Simulation summary

ordered Ga₀.₂₅Al₀.₇₅P₀.₂₅Sb₀.₂₅As₀.₅ (#6); PET-OMAD-S (machine-learned potential); Voigt–Reuss–Hill shear modulus: 33.88 GPa; Hill-averaged Young's modulus: 86.45 GPa; highest zone-center phonon frequency of the computed cell: 411.3 1/cm; energy of mixing ΔE_mix (reference states: GaAl₃PAs₃ and GaAl₃PSb₃, both in space group Pm): 19.78 meV per atom; Poisson's ratio ν_H in the Hill approximation: 0.276; empirical Vickers hardness estimate: 5.116 GPa
BiSb₃Se₂Te₄ (#6), sheet, 1 layer thick; MACE-MPA-0+D3(BJ) (machine-learned potential); ΔH_f: -0.16 eV per atom
ZrTiGe2Si2 (F222), (110) surface, 11.0 Å film; r²SCAN; electronic DOS in a window of about ±0.2 eV centered on the Fermi energy: 0.418 states/eV per atom
Te₈S (#5), (100) surface, 11.0 Å thick; GGA-PBE (remark: doubtful: the k-points may have missed a band edge, or a crossing of bands); CBM depth below vacuum: 3.76 eV
ordered HgS₀.₅Se₀.₅ (#156), (112̄0) surface, 8.5 Å thick; revTPSS; IP: 5.57 eV
ZnSnSb2 (I-42d), neutral Sn vacancy, 32-atom cell; GGA-PBEsol; calculated HOMO-LUMO gap: 0.000 eV
LiAgS (#131); r²SCAN; calculated band gap E_g: 0.66 eV
AlNi (#123); r²SCAN; ρλ along the c-axis: 7.293 10⁻¹⁶ Ω m²
β-Ge3N4 (P63/m), neutral N vacancy (site 1 of 2), 28-atom cell, Ge-rich; rSCAN (remark: doubtful: it includes the strain energy of another functional's geometry); formation energy: 2.95 eV
zinc metavanadate (ZnV₂O₆) (#5), neutral Zn vacancy, 36-atom supercell; PBE+U; net spin magnetization integrated over the cell: 2.002 μ_B; maximum local spin moment: 0.151 μ_B
MnBiSbTe4 (R3m); SCAN; magnetic moment per atom: 0.71 Bohr magnetons per atom
MnSiO₄ (#65); LDA; calculated maximum bandgap in the neighbourhood of the Fermi energy: 0.280 eV; calculated HOMO-LUMO gap: 0.280 eV
MnNiAl (#194); GGA-PBE; electronic DOS in a window of about ±0.2 eV centered on the Fermi energy: 0.647 states/eV per atom; spin polarization around the Fermi energy: -43.42 %; maximum local spin moment: 2.960 μ_B
ThOSe (P4/nmm); HSE; calculated band gap E_g: 1.65 eV [experiment: band gap 1.65 eV (single crystal, single-crystal optical absorption)]
Mg3CdS4 (R3m), Cu substituting for Cd, under -1.5% of biaxial strain in the (111) plane, 1 in 4; GGA-PBEsol; calculated maximum bandgap in the neighbourhood of the Fermi energy: 2.232 eV; calculated HOMO-LUMO gap: 0.000 eV
Cd₂ZnSeTe₂ (#156), (112̄0) surface, 8.8 Å thick; r²SCAN; CBM depth below vacuum: 3.76 eV
Pt₃In₅Al (#156), neutral Al vacancy, 36-atom simulation cell, with respect to the elemental phases; GGA-PBEsol (remark: doubtful); formation energy: 1.99 eV
InAlPSb (P3m1), (11-20) surface, 8.5 Å film; GGA-PBE; ⟨d_NN⟩: 2.513 Å; slab thickness between the outermost nuclei: 7.702 Å; minimum nearest-neighbour distance: 2.354 Å
Sc2InN3 (P-3m1), Sn substituting for In, 1 in 6; GGA-PBE; a: 3.241 Å; lattice parameter c: 15.82 Å; mean dopant–neighbour distance over the 6 closest atoms: 2.248 Å; ΔV/V (per-atom volumes): -0.237 %
AlPS₂Se₂ (#81), neutral P vacancy, 24-atom supercell; PBE+D3(BJ) (remark: doubtful); net spin magnetization integrated over the cell: 0.483 μ_B; maximum local spin moment: 0.061 μ_B
palladium silicide (Pd₂Si) (#157), neutral Si vacancy (site 2 of 2), 27-atom supercell, Si-rich conditions; GGA-PBE (remark: doubtful: it includes the strain energy of another functional's geometry); formation energy: 2.12 eV
MgZrRuGa (F-43m); GGA-PBEsol; ΔH_f: -0.32 eV per atom
1T-Li₂MnO₂, (0001) surface, 15.7 Å thick; GGA-PBE (remark: doubtful: it includes the strain energy of another functional's geometry); E_surf: 0.36 J/m2
ordered GeS₀.₂₅Se₀.₆₂₅Te₀.₁₂₅ (#6); rev-vdW-DF2; ΔH_f: -0.25 eV per atom
ordered SnS₀.₅Se₁.₅ (#8), sheet, 1 layer thick; LDA; calculated band gap E_g: 0.72 eV
γ′-Cu₃Al, (100) surface, 6.3 Å thick; r²SCAN; WF: 4.83 eV
indium antimonide (InSb), (110) film, slab thickness of about 12 Å; HSE06@PBE; calculated direct gap E_g,dir: 1.115 eV
Ga₂NP (#160), S dopant on a P site, 1 out of 7; GGA-PBE; electronic DOS in a window of about ±0.4 eV centered on the Fermi energy: 0.080 states/eV per atom
RuCoNiGe₆ (#156), As dopant on a Ge site (next to 1 Co, 6 Ge and 3 Ru), 1 out of 24; GGA-PBE; energy of substitution: -0.05 eV
B2 cobalt aluminide, (110) surface, 10.1 Å thick; GGA-PBE; E_surf: 2.15 J/m2
Ba₂Ag₂PBi (#187), Cs dopant on a Ba site, Cs doping level: 25%; GGA-PBEsol; a: 4.646 Å; lattice parameter c: 9.724 Å; mean dopant–neighbour distance over the 12 closest atoms: 3.934 Å; ΔV/V (per-atom volumes): 5.755 %
ordered Cd₀.₂₅Zn₀.₇₅Te (#6), Al dopant on a Zn site (site 3 of 3), Al doping level: 16.7%; r²SCAN; calculated maximum bandgap in the neighbourhood of the Fermi energy: 1.287 eV; calculated HOMO-LUMO gap: 0.000 eV